Computed values

We ran PBEsol on a 2D slab of HfZr3Se6S2 and found that its calculated band gap is 0.36 eV.
When a 2D slab of ScGeSbTe4 is calculated with PBEsol (remark: doubtful), the E_vac − E_VBM is 4.77 eV.
When alpha-Nb2C (Pnma, no. 62) (+1.6% uniaxial strain along [010], other dimensions held) is calculated with vdW-DF-cx, the calculated band gap is 0.00 eV. Experiment gives unstrained NbC0.5 (alloy, orthorhombic) a band gap of 0 eV (a metal, no gap).
We ran PBEsol on SiGe7 (P-43m) (+1% biaxial strain in the (110) plane) and found that its theoretical density is 4.859 g/cm^3, its mean nearest-neighbour (NN) spacing is 2.443 Å, its smallest first-neighbour distance of silicon is 2.426 Å, its first-shell Si bond distance (max.) is 2.438 Å and its (110) out-of-plane strain is -0.450 %.
We ran PW91 on monoclinic InGa2Al3N6 (Cm, no. 8) (at 16 GPa) (remark: doubtful) and found that its hole eff. mass (directional harmonic avg.) is 0.800 mₑ.
We ran rigid-ion Morse (force field) on ringwoodite (Mg2SiO4) (remark: without LO-TO splitting) and found that its maximum zone-center phonon frequency (no LO-TO splitting) is 881 cm-1. Experiment gives it a highest zone-centre phonon of 837 cm⁻¹ (spinel, powder, micro-Raman).
When rhombohedral In3GaAs2Sb2 (R3m, no. 160) (+0.5% uniaxial strain along [11-20]) is calculated with PET-OMat-S (machine-learned potential), the volume is 31.5 A^3/atom.
We ran PBE on orthorhombic Fe2PtPd (Pmmm, no. 47) and found that its N(E) within ~0.2 eV of E_F is 0.678 states/eV per atom, its spin polarization near E_F is -50.22 % and its largest local magnetic moment (spin contribution) is 2.947 μB.
We ran revPBE+D3 on a 2D slab of CaZnCl4 (+0.75% biaxial strain in its plane) and found that its E_vac − E_VBM is 7.84 eV.
We ran PBEsol on rhombohedral LiAgTa2O6 (R32, no. 155) (+3% biaxial strain in the (0001) plane) and found that its unit-cell parameter a is 5.510 Å, its c is 13.44 Å, its theoretical density is 8.078 g/cm^3, its mean nearest-neighbour (NN) spacing is 2.058 Å, its smallest first-neighbour distance of silver is 2.366 Å and its first-shell Ag bond distance (max.) is 2.366 Å.
When orthorhombic TaNb2C3 (Immm, no. 71) (+1.5% shear strain between [010] and [100]) is calculated with r2SCAN, the mean nearest-neighbour (NN) spacing is 2.230 Å, the smallest first-neighbour distance of niobium is 2.238 Å and the first-shell Nb bond distance (max.) is 2.250 Å.
When tetragonal Sr2RuSnO6 (I4/m, no. 87) is calculated with TPSS, the magnetization M is 0.20 μ_B/atom.